kagome CsTi3Bi5; PBE0; a 5.745 Å; lattice constant c 9.912 Å
cubic TiC; r²SCANh; a 4.318 Å; vs experimental value: a = 4.327 Å (NaCl type, bulk)
HgCdSBr (Cmmm); LAK; a 9.910 Å; unit-cell parameter b 17.257 Å; lattice constant c 5.572 Å
orthoferrite SmFeO3 (Pnma); r²SCANh; a 5.610 Å; unit-cell parameter b 7.681 Å; lattice constant c 5.367 Å; vs experimental value: a = 5.591, b = 7.711, c = 5.402 Å (295 K, powder XRD, on the paper's own axes)
SrBi2O6 (P-31m); HSE06; a 5.546 Å; lattice constant c 5.399 Å; vs experimental value: a = 5.541, c = 5.34 Å (diffraction)
Ba2BiInS5 (Cmc2_1); vdW-DF2; a 4.300 Å; unit-cell parameter b 19.077 Å; lattice constant c 13.175 Å; vs experimental value: a = 4.253, b = 18.252, c = 12.685 Å (293 K, diffraction, on the paper's own axes)
Os2Si3 (Pbcn); BEEF-vdW; a 11.226 Å; unit-cell parameter b 9.022 Å; lattice constant c 5.620 Å; vs experimental value: a = 11.094, b = 8.927, c = 5.551 Å (diffraction, on the paper's own axes)
CsSmGeSe4 (P2_12_12_1); B3LYP; a 7.008 Å; unit-cell parameter b 7.292 Å; lattice constant c 19.137 Å; vs experimental value: a = 6.707, b = 7.067, c = 18.334 Å (298 K, diffraction, on the paper's own axes)
Zr5Sn3 (P63/mcm); r²SCAN+D4; a 8.506 Å; lattice constant c 5.782 Å; vs experimental value: a = 8.461, c = 5.777 Å (hexagonal Mn5Si3-type, powder XRD Rietveld refinement)
NaSc(SeO3)2 (Pnma); HSEsol; a 12.677 Å; unit-cell parameter b 5.453 Å; lattice constant c 8.093 Å; vs experimental value: a = 12.807, b = 5.465, c = 8.141 Å (298 K, diffraction, on the paper's own axes)
orthorhombic TiPd martensite; PBE0; a 4.530 Å; unit-cell parameter b 2.831 Å; lattice constant c 4.861 Å; vs experimental value: a = 4.56 Å (powder, X-ray diffraction, on the paper's own axes)
tetragonal CsAuI3 perovskite (I4/mmm); RPBE; a 8.965 Å; lattice constant c 13.364 Å; vs experimental value: a = 8.284, c = 12.092 Å (tetragonal distorted perovskite, powder X-ray diffraction)
beta-LiGaO2; HSE06; a 5.406 Å; unit-cell parameter b 6.359 Å; lattice constant c 5.017 Å; vs experimental value: a = 5.406, c = 5.013 Å (on the paper's own axes)
B6O (R-3m); optB86b-vdW; a 5.389 Å; lattice constant c 12.298 Å; vs experimental value: a = 5.385, c = 12.32 Å (rhombohedral, alpha-boron related, hexagonal setting, powder X-ray diffraction)
zinc-blende ZnTe; OFR2; a 6.058 Å; vs experimental value: a = 6.104 Å (sphalerite)
spinel CdSc2S4; r²SCAN+rVV10; a 10.736 Å; vs experimental value: a = 10.733 Å (spinel)
chalcopyrite CuGaSe2; r2SCAN; a 5.609 Å; vs experimental value: a = 5.604, c = 11.089 Å (chalcopyrite)
AgAuTe4 (P2/c); optB88-vdW; a 9.040 Å; unit-cell parameter b 4.510 Å; lattice constant c 10.313 Å; unit cell parameter beta 124.25 °; vs experimental value: b = 4.478 Å (X-ray structure refinement, on the paper's own axes)
Sc5Ga3 (P6_3/mcm); r²SCAN+D4; a 8.054 Å; lattice constant c 5.914 Å; vs experimental value: a = 8.067, c = 6.036 Å (Si3Mn5 type)
klockmannite CuSe; revTPSS; a 3.980 Å; lattice constant c 17.234 Å; vs experimental value: a = 3.94, c = 17.25 Å (covellite type (B18))
RhGa3 (P4_2/mnm); BEEF-vdW; a 6.605 Å; lattice constant c 6.735 Å; vs experimental value: a = 6.481, c = 6.527 Å (powder XRD)
calciotantite (CaTa4O11); HSEsol; a 6.168 Å; lattice constant c 12.222 Å; vs experimental value: a = 6.213, c = 12.265 Å (diffraction)
Na2Be4(B2O5)(BO3)2 (P1); PBEsol; a 8.857 Å; unit-cell parameter b 12.785 Å; lattice constant c 15.277 Å; unit cell parameter beta 89.98 °; angle between the a and b axes 69.64 °
clinopyroxene CaMgSi2O6; PBE0; a 9.782 Å; unit-cell parameter b 8.938 Å; lattice constant c 5.269 Å; unit cell parameter beta 106.26 °; vs experimental value: a = 9.747, b = 8.932, c = 5.249 Å (powder XRD, on the paper's own axes)